First-principles data

## rhombohedral Au1 Na1 Te1 (No. 167)
r2SCAN+rVV10 results
density: 6.75 g/cm³
formation energy with respect to competing phases: 75 meV atom⁻¹
E_coh: 2.99 eV per atom

## orthorhombic C2 Fe1 N2 Sr2 (No. 38)
r2SCAN meta-GGA results
maximum local moment m_max: 2.06 μ_B
saturation magnetisation μ_0M_s: 0.00 T
modulus of the electron spin polarization P(EF): 0.0 %
energy change from FM to the most stable non-FM ordering: -54.5 meV per magnetic atom

## ε-ZrH2 (No. 139), compare: elements
DFT-LDA results
DFT-LDA atomic volume: 8.77 Å³/atom
LDA-calculated formation enthalpy ΔHf at 0 K: -0.770 eV per atom
experiment: volume 9.13 Å³/atom (diffraction), formation enthalpy -169 kJ/mol (single crystal, 298 K)

## trigonal Cl2 Mg1 O8 (No. 147)
vdW-DF-cx results
E_exfol: 11.3 meV/Å²

## rhombohedral La1 Ni9 Y2 (No. 166)
r2SCAN meta-GGA results
density: 8.09 g/cm³
formation energy with respect to competing phases: 5 meV atom⁻¹
E_coh: 4.82 eV per atom
DOS at EF: 0.81 per eV per atom

## Cu2Ni2MnF10 (P42/mnm)
a study of an altermagnet's splitting in HSE06 (with r2SCAN's k-mesh correction) results
remark: from a coarse k-mesh
average altermagnetic splitting ⟨ΔE⟩ from HSE06: 0.122 eV

## trigonal Ag1 S6 V3 (No. 157)
DFT (PBEsol) results
density: 4.06 g/cm³
DOS at EF: 0.37 per eV per atom

## tetragonal BaSnF4
r2SCAN+rVV10 results
modulus of rigidity (G): 21 GPa
E-modulus: 53 GPa